First-principles data

## Hf3ReOs3Ir9 (Fm-3m)
r²SCAN results
net magnetic moment μ: 0.00 μB/atom

## Fe3O2F5 (P21/c)
r²SCAN+U results
E_f: -2.24 eV/atom

## Th2NiC (Cmcm), (111) surface, no spin
r²SCAN results
workfunction: 2.89 eV

## ZnFe2V3O11 (P-1)
r²SCAN+U results
E_f: -2.10 eV/atom

## Nb2MoO6 (Pna21)
r²SCAN results
E_f: -2.57 eV/atom

## pentaniobium trisilicide (Nb5Si3) (P63/mcm)
r²SCAN results
mean atomic volume: 16.2 Å^3/atom
expt.: Nb5Si3 (I4/mcm): volume = 16.03 Å³/atom (diffraction)

## MnNbS2 (R3m)
r²SCAN results
E_f: -1.01 eV/atom

## Th11Os14Ta4B2O20 (P4/mmm)
r²SCAN results
shear modulus G: 110 GPa
tensile modulus: 286 GPa

## Li3Nb2O6 (R32)
r²SCAN results
shear modulus G: 98 GPa
tensile modulus: 244 GPa

## CoAu2Mo2Te5 (P21/m)
r²SCAN+rVV10 results
mean atomic volume: 23.0 Å^3/atom

## sulfur (S) (P3221)
HSE06 results
calculated direct band gap: 3.19 eV

## bismuth manganite (BiMnO3) (P21/c)
r²SCAN+U results
E_f: -1.67 eV/atom

## K2CdO(O2) (Cc)
r²SCAN+rVV10 results
mean atomic volume: 17.5 Å^3/atom

## Ba2AgC (P-1)
r²SCAN results
mean atomic volume: 35.1 Å^3/atom

## LiMn2Ga (Fm-3m)
r²SCAN results
calculated density: 5.40 g cm⁻³
signed distance to the hull of all other phases (positive above): 6 meV/atom
cohesive energy (E_coh): 2.92 eV/atom
density of states at the Fermi level: 0.16 per eV per atom

## cubic GeTe (Fm-3m)
r²SCAN+rVV10 results
shear modulus G: 48 GPa
tensile modulus: 110 GPa
expt.: GeTe (R3m): shear modulus = 23.4 GPa (ultrasonic pulse-echo time of flight); GeTe (rhombohedral, R3m): Young's modulus = 58.5 GPa (ceramic, 300 K, derived from ultrasonic sound velocities)